Simulation summary

EAM (force field) run on PdFe4 in I4/mmm, no. 139 finished: volume = 12.2 A^3/atom
vdW-DF-C09 run on Y4SiO8 in C2/m, no. 12, at 1.5 GPa finished: me* = 0.56 mₑ
SevenNet-l3i5 (machine-learned potential) run on Cu2InAlTe4 in I-4 (remark: without LO-TO splitting) finished: highest phonon wavenumber at q = 0 (without LO–TO splitting) = 280 cm⁻¹
PBEsol run on Sb2TaNbS8, two-dimensional (2D) nanosheet finished: theoretical band gap = 0.00 eV
Stillinger-Weber (force field) run on HgZnSSe in R3m finished: volume = 24.0 A^3/atom
PBEsol+D3(BJ) run on ZnCdCl4, two-dimensional (2D) nanosheet (remark: doubtful) finished: mh* (harmonic average over directions) = 1.061 mₑ
r2SCAN run on MnAgRbF6 in Imma, no. 74 finished: largest on-site spin moment = 3.340 μB
r2SCAN run on Mo2W5C7 in Cm, no. 8, +1.2% uniaxial strain along [001] finished: volume = 10.5 A^3/atom
PBEsol run on Co2OTe in P3m1, no. 156 finished: volume = 14.7 A^3/atom
PBEsol run on W2V2CN3 in Pmm2, no. 25, -1% biaxial strain in the (001) plane finished: a = 2.723 Å, cell length b = 2.791 Å, c-axis lattice parameter = 9.725 Å, density ρ = 11.77 g/cm^3, average nearest-neighbor distance ⟨dNN⟩ = 2.099 Å, smallest first-neighbour distance of tungsten = 2.099 Å
MACE-MPA-0 (machine-learned potential) run on TaZrBa2O6 in P4/mmm, no. 123 finished: shear modulus (VRH average) = 77.25 GPa, Hill-averaged Young's modulus = 198.2 GPa, second-order elastic constant C11 = 283.6 GPa, second-order elastic constant C12 = 88.49 GPa, second-order elastic constant C13 = 87.05 GPa, second-order elastic constant C33 = 278.9 GPa
MACE-MPA-0 (machine-learned potential) run on SnTbAs in P-6m2, no. 187 finished: volume = 24.7 A^3/atom
PBEsol run on InScN2 in R-3m, no. 166 finished: me* = 0.69 mₑ
PBE run on Pb3ZrTi2Se9 in P-3m1 finished: mean density of states in a window of roughly ±0.4 eV centred on EF = 0.339 states/eV per atom
MEAM (force field) run on 6H-SiC in P63mc, started as P63mc finished: shear modulus (VRH average) = 135.0 GPa, Hill-averaged Young's modulus = 338.6 GPa, second-order elastic constant C11 = 431.5 GPa, second-order elastic constant C12 = 173.2 GPa, second-order elastic constant C13 = 86.35 GPa, second-order elastic constant C33 = 512.0 GPa; vs measured: shear modulus = 195 GPa (α (mainly 6H), ceramic, hot-pressed, Al-based sintering aid, ultrasonic wave speeds), Young's modulus = 450 GPa (6H, approximate value), C11 = 500 GPa (6H, 70 to 300 K), C12 = 111 GPa (6-layer polytype, single crystal, 300 K), C13 = 52 GPa (6-layer polytype, single crystal, 300 K), C33 = 553 GPa (6-layer polytype, single crystal, 300 K)
LAK run on Pt2CsTe3 in R-3m, no. 166 finished: volume = 35.2 A^3/atom
HSE06@PBE run on Bi3Se4Br in C2/m, no. 12 finished: theoretical band gap = 1.49 eV
GFN1-xTB (tight binding) run on AlB5N6 in R32, +1% biaxial strain in the (0001) plane (remark: doubtful) finished: mh* (harmonic average over directions) = 1.424 mₑ
r²SCAN+rVV10 run on As3N5 in Imm2, -2.4% biaxial strain in the (100) plane finished: me* = 0.24 mₑ
PBE run on GeSi4C4Sn in Imm2, no. 44, +3% biaxial strain in the (001) plane (remark: doubtful: the k-mesh, or the interpolation on it, may be too coarse) finished: mean density of states in a window of roughly ±0.2 eV centred on EF = 0.141 states/eV per atom
MACE-MPA-0 (machine-learned potential) run on ZnMgTe2 in P3m1, no. 156 finished: volume = 32.3 A^3/atom
PBE+D3(BJ) run on Sn4S7Se in Pm, no. 6 finished: mean bond length between the Sn site and its 6 nearest neighbours = 2.601 Å
PBE run on Al4P2AsSb in R3m, no. 160 finished: formation enthalpy = -0.43 eV per atom
TPSS run on MgAlSe2I in P2/m, +1.8% shear strain between [001] and [010] finished: total energy per atom referenced to zero strain = 0.291 meV/atom, shear stress = 0.185 GPa
PET-OMat-S (machine-learned potential) run on Al4Au4HfBa in P4mm, no. 99 finished: shear modulus (VRH average) = 20.99 GPa, Hill-averaged Young's modulus = 57.97 GPa, second-order elastic constant C11 = 117.4 GPa, second-order elastic constant C12 = 56.29 GPa, second-order elastic constant C13 = 71.40 GPa, second-order elastic constant C33 = 97.15 GPa
MACE-MPA-0 (machine-learned potential) run on CoNiSi4 in I41/amd, +1.6% uniaxial strain along [110] finished: volume = 13.2 A^3/atom
r2SCAN run on Al2NP in P4/mmm, no. 123 finished: mean density of states in a window of roughly ±0.2 eV centred on EF = 0.086 states/eV per atom
PBEsol run on Cs2HgO2 in I4/mmm, +2% biaxial strain in the (001) plane finished: volume = 29.2 A^3/atom; vs measured: unstrained Cs2HgO2 (I4/mmm): volume = 27.46 Å³/atom (diffraction)
PET-MAD-S 1.6 (machine-learned potential) run on WC-type MoC (remark: without LO-TO splitting) finished: highest phonon wavenumber at q = 0 (without LO–TO splitting) = 538 cm⁻¹
PET-OMAD-S (machine-learned potential) run on SnSi3 in P3m1, no. 156, -1.6% uniaxial strain along [11-20] finished: volume = 23.1 A^3/atom
HSE06@PBE run on PbCd2F6 in I4/mmm, +3% biaxial strain in the (001) plane finished: theoretical band gap = 3.80 eV
PBEsol run on TaHfC2 in P4/mmm, no. 123 finished: a = 3.196 Å, c-axis lattice parameter = 4.509 Å, density ρ = 13.83 g/cm^3, average nearest-neighbor distance ⟨dNN⟩ = 2.255 Å; vs measured: Ta0.5Hf0.5C (alloy, rock salt, Fm-3m): density = 13.6 g/cm³ (X-ray diffraction)